DFT results

When Al1 Co2 Pb2 [P-3m1, trigonal] is calculated with DFT-HSE06, the calculated VBM–CBM gap is 0.00 eV.
When Hf2 In1 Nb1 [Cmcm, orthorhombic] is calculated with DFT-HSE06, the calculated VBM–CBM gap is 0.00 eV.
When Al2 Ga3 N4 P1 [R3m, rhombohedral] (under uniaxial strain of +2.4% in the [0001] direction) is calculated with DFT-r2SCAN, the calculated VBM–CBM gap is 0.00 eV.
When C4H9N7 [P21/m] is calculated with PBEsol+D3, the calculated VBM–CBM gap is 4.95 eV.
When O5 P2 Sr2 [Immm, orthorhombic] is calculated with DFT-HSE06, the calculated VBM–CBM gap is 0.51 eV.
We ran PBEsol+DMFT on Mn1 Ni2 Pt1 [Pmmm, orthorhombic] and found that its calculated VBM–CBM gap is 0.00 eV.
We ran DFT-r2SCAN on Ge1 O8 Si1 Sn2 [I-4, tetragonal] and found that its calculated VBM–CBM gap is 2.40 eV.
When SnPt3Se8 [C2/m] is calculated with DFT (LDA) (remark: doubtful: the gap is so narrow that the bands may be crossed or inverted), the calculated VBM–CBM gap is 0.13 eV.
We ran TASK on Zn3PrBi2 [P-3m1] and found that its calculated VBM–CBM gap is 0.00 eV.
When Fe4 Hf1 Pt1 [F-43m, cubic] (tetrahedral magnetic structure) is calculated with DFT-PBEsol, the calculated VBM–CBM gap is 0.00 eV.
When Ga1 In1 Te2 [P3m1, trigonal] is calculated with HSEsol, the calculated VBM–CBM gap is 0.87 eV.
When Sr5CaO6 [C2/m] (-3% biaxial strain in the (010) plane) is calculated with DFT-HSE06, the calculated VBM–CBM gap is 4.68 eV.
When GeH$_3$Cl (chlorogermane) [Cmc2$_1$, orthorhombic] (at 1 GPa) is calculated with DD-RSH-CAM, the calculated VBM–CBM gap is 7.79 eV.
We ran DFT-PBEsol on KBaP [F-43m] (-2.4% biaxial strain in the (110) plane) and found that its calculated VBM–CBM gap is 1.13 eV.
When Ca1 Pb4 S5 [I4/m, tetragonal] is calculated with SCAN, the calculated VBM–CBM gap is 1.36 eV.
When As4 Ca3 Cu2 Mg2 [P-3m1, trigonal] is calculated with DFT-r2SCAN, the calculated VBM–CBM gap is 0.57 eV.
We ran HSE06+D3 on ICl$_3$ (iodine trichloride) [P-1, triclinic] (at 1.5 GPa) and found that its calculated VBM–CBM gap is 2.70 eV.
When Si4 Ta1 Ti1 W2 [Pmm2, orthorhombic] is calculated with DFT-HSE06, the calculated VBM–CBM gap is 0.00 eV.
When NaCl-type cadmium sulfide ((111) in-plane biaxial strain of +1.2%) is calculated with DFT (LDA), the calculated VBM–CBM gap is 0.00 eV. Experiment gives unstrained CdS (P63mc) a band gap of 2.42 eV (bulk).
We ran PBEsol+DMFT on L21 NbCo$_2$Al and found that its calculated VBM–CBM gap is 0.00 eV.
When monoclinic AgCNS ((100) in-plane biaxial strain of -1.5%) is calculated with DFT-HSE06, the calculated VBM–CBM gap is 3.49 eV. Experiment gives AgCNS (C2/c) a band gap of 3.4 eV (powder, nanostructure, diffuse reflectance).
We ran DFT-HSE06 on Al4 Ir1 Ni2 Pt1 [I4mm, tetragonal] (under uniaxial strain of -1.5% in the [110] direction) and found that its calculated VBM–CBM gap is 0.00 eV.
When Co3 Cu2 [Fmmm, orthorhombic] (at 5 GPa) is calculated with DFT-r2SCAN, the calculated VBM–CBM gap is 0.00 eV.
When C$_6$H$_8$B$_2$O$_4$ [P-1, triclinic] is calculated with N12-SX, the calculated VBM–CBM gap is 4.32 eV.